DFT results

When AlB2-type B2Lu is calculated with PET-OMAD-S (machine-learned potential), the elastic constant C44 is 148.8 GPa, the Poisson's ratio (Hill average) is 0.197, the longitudinal speed of sound in a polycrystal is 6.002 km/s, the transverse speed of sound in a polycrystal is 3.685 km/s and the elastic Debye temperature is 545.7 K.
When CCdS3 (R-3c, rhombohedral) is calculated with SevenNet-0+D3(BJ) (machine-learned potential), the elastic constant C44 is 10.73 GPa, the Poisson's ratio (Hill average) is 0.401, the longitudinal speed of sound in a polycrystal is 4.379 km/s, the transverse speed of sound in a polycrystal is 1.783 km/s and the elastic Debye temperature is 222.3 K.
When InNaO2 (R-3m, rhombohedral) is calculated with PET-OMAD-S (machine-learned potential), the elastic constant C44 is 42.20 GPa, the Poisson's ratio (Hill average) is 0.247, the longitudinal speed of sound in a polycrystal is 5.475 km/s, the transverse speed of sound in a polycrystal is 3.174 km/s and the elastic Debye temperature is 452.2 K.
We ran PET-OMAD-S (machine-learned potential) on C2TaZr (P4/mmm, tetragonal) and found that its elastic constant C44 is 125.8 GPa, its Poisson's ratio (Hill average) is 0.244, its longitudinal speed of sound in a polycrystal is 6.737 km/s, its transverse speed of sound in a polycrystal is 3.921 km/s and its elastic Debye temperature is 570.4 K.
When tetragonal InSe2Tl is calculated with GGA-PBEsol, the elastic constant C44 is 12.92 GPa, the Poisson's ratio (Hill average) is 0.288, the longitudinal speed of sound in a polycrystal is 2.615 km/s, the transverse speed of sound in a polycrystal is 1.426 km/s and the elastic Debye temperature is 157.5 K. As measured, it has a C44 of 11.88 GPa (single crystal, ultrasonic pulse-echo overlap).
We ran revTPSS on B1 SbSc and found that its elastic constant C44 is 24.05 GPa, its Poisson's ratio (Hill average) is 0.266, its longitudinal speed of sound in a polycrystal is 4.686 km/s, its transverse speed of sound in a polycrystal is 2.646 km/s and its elastic Debye temperature is 300.0 K.
We ran GGA-PBEsol on CNNaO (R3m, rhombohedral) (at 2.5 gigapascals) and found that its elastic constant C44 is -8.60 GPa.
We ran GGA-PBEsol on PS4Y (I-4, tetragonal) (using the InPS4 cell parameters) and found that its elastic constant C44 is -1.87 GPa.